DFT results

Crystal; Symmetry; Case; Method; Remark; Result; measured
rhombohedral AlN3Sc2; No. 146; -; rVV10; -; hole effective mass (harmonic mean over directions) 0.622 mₑ; -
monoclinic ordered Ga0.5Al0.5As0.5P0.5; No. 6; -; GLLB-SC; -; hole effective mass (harmonic mean over directions) 0.260 mₑ; -
rhombohedral ordered K0.5Li0.5NbO3; No. 160; (0001) plane strained biaxially by +0.8%; r²SCAN; doubtful; hole effective mass (harmonic mean over directions) 2.150 mₑ; -
Mg3Hf2O7; Cmc21; -; r²SCAN; doubtful; hole effective mass (harmonic mean over directions) 1.075 mₑ; -
PbS2Sn; -; 2D form; RPBE; -; hole effective mass (harmonic mean over directions) 0.342 mₑ; -
β-copper aluminum dioxide; -; -; WC; doubtful; hole effective mass (harmonic mean over directions) 5.958 mₑ; CuAlO2 (delafossite 3R, R-3m): hole mass = 0.9 m_e (single crystal, in the basal plane, 300 K, ARPES)
monoclinic lutetium orthotantalate; No. 4; -; GGA-PBEsol; doubtful; hole effective mass (harmonic mean over directions) 2.207 mₑ; -
monoclinic ordered W0.25Mo0.75S0.5Se1.5; No. 8; (100) plane strained biaxially by -4.5%; PBE+D3(BJ); -; "hole effective mass (harmonic mean over directions) 0.773 mₑ; E_strain 63.27 meV per atom; avg. in-plane stress (+ = tension) -12.66 GPa"; -
LaAlY2O6; P3m1; -; GGA-PBE; doubtful; hole effective mass (harmonic mean over directions) 7.672 mₑ; -
monoclinic digallium trisulfide; -; -; PBE+D3(BJ); doubtful; hole effective mass (harmonic mean over directions) 0.731 mₑ; -
trigonal Al3GaIn2N6; No. 156; -; LDA; -; hole effective mass (harmonic mean over directions) 0.544 mₑ; -
rhombohedral ordered Al1.5Ga0.5Se3; No. 146; -; GGA-PBE; -; "hole effective mass (harmonic mean over directions) 0.499 mₑ; Voigt–Reuss–Hill shear modulus 32.37 GPa; isotropic Young's modulus in the Voigt–Reuss–Hill (VRH) scheme 84.35 GPa; C11 123.9 GPa; C12 54.63 GPa"; -
hexagonal ordered In0.5Al0.5N; No. 187; -; GGA-PBEsol; -; hole effective mass (harmonic mean over directions) 0.590 mₑ; -
BiSb5Se2Te7; -; 2D form; BLYP; -; hole effective mass (harmonic mean over directions) 0.471 mₑ; -
rock-salt strontium monotelluride; No. 225; (001) plane strained biaxially by -0.8%; r²SCAN; -; "hole effective mass (harmonic mean over directions) 0.378 mₑ; E_strain 1.539 meV per atom; avg. in-plane stress (+ = tension) -0.764 GPa"; -
orthorhombic AlB3N4; No. 44; at 1.5 GPa; PBE+D3(BJ); doubtful; hole effective mass (harmonic mean over directions) 1.145 mₑ; -
SSe5Sn3; -; 2D form, +1% in-plane biaxial strain; GLLB-SC; -; hole effective mass (harmonic mean over directions) 0.431 mₑ; -
trigonal ordered CuIn0.75Ga0.25O2; No. 164; (0001) plane strained biaxially by +0.75%; GGA-PBEsol; doubtful; hole effective mass (harmonic mean over directions) 2.696 mₑ; -
GaAl5P6; P3m1; on the lattice of GaAl5As6; LDA; -; hole effective mass (harmonic mean over directions) 0.281 mₑ; -
Li2AgAl3O6; C2/m; -; PBE+D3(BJ); doubtful; hole effective mass (harmonic mean over directions) 3.841 mₑ; -
La2LuInO6; R3; -; mBJ; doubtful; hole effective mass (harmonic mean over directions) 2.702 mₑ; -
orthorhombic Swarts reagent; No. 62; -; GGA-PBEsol; doubtful; hole effective mass (harmonic mean over directions) 3.382 mₑ; -
MgCdZn2O4; Pm; +2% uniaxial strain along [001], other dimensions held; LDA; -; "hole effective mass (harmonic mean over directions) 0.518 mₑ; E_strain 2.739 meV per atom; σ_uniaxial (tensile > 0) 3.809 GPa"; -
BeO; P42/mnm; -; r²SCAN; -; hole effective mass (harmonic mean over directions) 1.238 mₑ; -
trigonal S6Sn2Zr; No. 164; lattice fixed to that of Sn2PtS6; RPBE; doubtful; hole effective mass (harmonic mean over directions) 0.546 mₑ; -
SrAl2TiO6; P-3m1; -; GGA-PBE; doubtful; hole effective mass (harmonic mean over directions) 1.227 mₑ; -
tetragonal O6Pb2ScTa; No. 123; initial symmetry P4/mmm; r²SCAN; doubtful; hole effective mass (harmonic mean over directions) 0.518 mₑ; -
cubic ordered BaZr0.5Ti0.5O3; No. 225; (001) plane strained biaxially by +0.5%; LDA; -; "hole effective mass (harmonic mean over directions) 1.128 mₑ; E_strain 0.794 meV per atom; avg. in-plane stress (+ = tension) 1.881 GPa"; -
AgNa7O4; R-3m; -; WC; doubtful; hole effective mass (harmonic mean over directions) 3.972 mₑ; -
rhombohedral BiInSe2Te; No. 160; -; LDA; doubtful: the gap is so narrow that the bands may be inverted; hole effective mass (harmonic mean over directions) 0.227 mₑ; -
InBr3; -; sheet; rSCAN; doubtful; hole effective mass (harmonic mean over directions) 1.024 mₑ; -
copper aluminium ditelluride; -; 2D form, uniaxially strained in-plane by +3%, normal to a shortest lattice vector; PW91; -; "hole effective mass (harmonic mean over directions) 0.401 mₑ; E_strain 5.929 meV per atom"; -